Computed values

Formula, Symmetry, System, Theory, Remark, Result, measured
(010) orthorhombic Ta2NbW3 surface, Cmmm, 6.8 Å film, r2SCAN+D3(BJ), -, electronic density of states near the Fermi level (within about 0.2 eV) 0.926 states/eV per atom, -
(11-20) Ti2InN MAX phase surface, -, 7.6 Å film, r²SCAN, -, E_vac − EF 3.5 eV, -
trigonal In5AlAs6, P31m, "neutral vacancy on the arsenic sublattice (site 3 of 3), 36-atom cell", BLYP, doubtful, net spin magnetisation per cell 0.003 μB; max. atomic spin moment ms 0.000 μB, -
BaNiGe, -, "(001) film, about 8 Å thick (on the ordered crystal's own axes), with Ga for the outermost Ge", r²SCAN, -, E_vac − EF 4.0 eV, -
trigonal ordered Hf0.25Zr0.75S1.75Se0.25, P3m1, "neutral vacancy on the sulfur sublattice (site 1 of 7), 36-atom cell", TASK, -, net spin magnetisation per cell 1.928 μB; max. atomic spin moment ms 0.426 μB, -
tetragonal SrYAgIn, I-4m2, -, HSE12, -, electronic density of states near the Fermi level (within about 0.4 eV) 0.457 states/eV per atom, -
(110) triclinic Ag2PdCoF6 surface, P-1, 12.8 Å film, HSEsol, -, ionization energy 6.2 eV, -
rhombohedral Ag3AuSe2, R32, "cadmium-for-silver substitution, 1 in 12", GGA-PBEsol, -, substitution energy E_sub -0.1 eV, -
(10-11) rhombohedral Ir3Zn2 surface, R-3m, 4.7 Å film, GGA-PBEsol, -, E_surf 2.4 J/m^2, -
HgGeS, -, "(11-20) film, about 9 Å thick, with Sn for the outermost Ge", SOGGA, -, electron affinity χ 4.0 eV, -
tetragonal Nb8Pd, I4/mmm, "neutral hydrogen interstitial defect, 27-atom cell", GGA-PBEsol, -, electronic density of states near the Fermi level (within about 0.4 eV) 0.848 states/eV per atom, -
orthorhombic Mg2Pd3Cu3, Pmmm, -, HSE06, -, electronic density of states near the Fermi level (within about 0.4 eV) 0.183 states/eV per atom, -
In6NP2As3, P1, "neutral P vacancy (site 2 of 2), 24-atom cell, from the pure elements", LDA, doubtful: it includes the strain energy of another functional's geometry, formation enthalpy 2.2 eV, -
(100) orthorhombic YRu2CP surface, Cmcm, 5.6 Å film, HSE06, -, electronic density of states near the Fermi level (within about 0.2 eV) 0.489 states/eV per atom, -
hexagonal ordered ScSe0.5S0.5, P6_3/mmc, -, LDA, -, electronic density of states near the Fermi level (within about 0.4 eV) 0.405 states/eV per atom, -
cubic Cs2PoAt6, Fm-3m, "aluminum-for-polonium substitution, 1 in 4", LDA, doubtful, net spin magnetisation per cell 0.438 μB; max. atomic spin moment ms 0.051 μB, -
orthorhombic Cr5MnRh6, Cmmm, -, GGA-PBEsol, not the ground state; doubtful, lattice parameter along the a axis 3.724 angstrom; lattice constant b 11.27 angstrom; c 7.226 angstrom; volumetric mass density 10.21 g/cm^3; mean nearest-neighbor separation 2.590 angstrom; smallest interatomic separation 2.577 angstrom, -
orthorhombic ordered Cd0.2Zn0.8S, Imm2, -, SOGGA, -, calculated Eg 1.6 eV, "Cd0.2Zn0.8S (alloy, F-43m): band gap = 3.25 eV (film, 190 nm, optical absorption)"
VNi5, -, "(110) film, about 9 Å thick ({311} on the underlying cubic axes), with Cu for the outermost Ni", HSE06, -, electronic density of states near the Fermi level (within about 0.2 eV) 0.433 states/eV per atom, -
orthorhombic Cs3RbOBr2, Immm, -, r²SCAN, -, mixing energy relative to Rb4OBr2 and Cs4OBr2 in the I4/mmm structure -10.74 meV per atom, -
tetragonal Pt5InBi, P4/mmm, "antimony-for-bismuth substitution, 1 in 4", MS-B86bl, -, electronic density of states near the Fermi level (within about 0.4 eV) 0.355 states/eV per atom, -
CoPt4, -, "(10-11) film, about 7 Å thick ({733} on the underlying cubic axes), with Ni for the outermost Pt", HSE06, -, electronic density of states near the Fermi level (within about 0.2 eV) 0.461 states/eV per atom; DOS spin polarization near EF -25.60 %; max. atomic spin moment ms 2.347 μB, -
GaAl3As4, R3m, "neutral Al vacancy (site 3 of 3), under -2% of biaxial strain in the (0001) plane ({111} on the underlying cubic axes), 32-atom cell", GGA-PBEsol, -, average outward breathing displacement of the defect's nearest neighbours -0.199 angstrom; largest displacement magnitude among host-lattice atoms 0.279 angstrom, -
trigonal HfTa2Nb3C6, P3m1, "neutral vacancy on the tantalum sublattice (site 2 of 2), 48-atom cell, from the pure elements", GGA-PBEsol, doubtful, formation enthalpy 5.0 eV, -
(11-20) rhombohedral AgSn2Sb surface, R-3m, 8.4 Å film, r²SCAN, -, E_vac − EF 4.3 eV, -
Ti2NbC, -, "(100) film, about 10 Å thick (on the ordered crystal's own axes), with Al for the outermost Ti", HSE06, -, calculated Eg 0.0 eV, -
monoclinic ordered In1.5Al0.5NAs, Pm, "neutral arsenic-on-indium antisite defect (site 2 of 6), 32-atom cell, from the pure elements", LDA, doubtful: it includes the strain energy of another functional's geometry, formation enthalpy 0.9 eV, -
delafossite CuAlO2, R-3m, "Cr substituting for Al, 1 in 16", GGA-PBEsol, -, substitution energy E_sub 2.8 eV, -
(100) tetragonal Li3UO4 surface, I4/mmm, 11.1 Å film, HSE06, doubtful: the result may owe much to the strain of another method's geometry, calculated Eg 1.8 eV, -
tetragonal Cs2IrClBr5, I4mm, -, GGA-PBEsol, -, second-order elastic constant C13 9.13 GPa; second-order elastic constant C33 17.08 GPa; second-order elastic constant C44 7.73 GPa; max. atomic spin moment ms 0.520 μB; ν (Hill average) 0.285; longitudinal wave velocity of the polycrystalline aggregate 1.949 km s⁻¹, -
orthorhombic La2Pd2Cu, Immm, -, SCAN+rVV10, -, electronic density of states near the Fermi level (within about 0.4 eV) 0.681 states/eV per atom, -
monoclinic Co2Au10In3Sn, Cm, -, GGA-PBEsol, -, electronic density of states near the Fermi level (within about 0.4 eV) 0.609 states/eV per atom; DOS spin polarization near EF -42.43 %; max. atomic spin moment ms 1.371 μB, -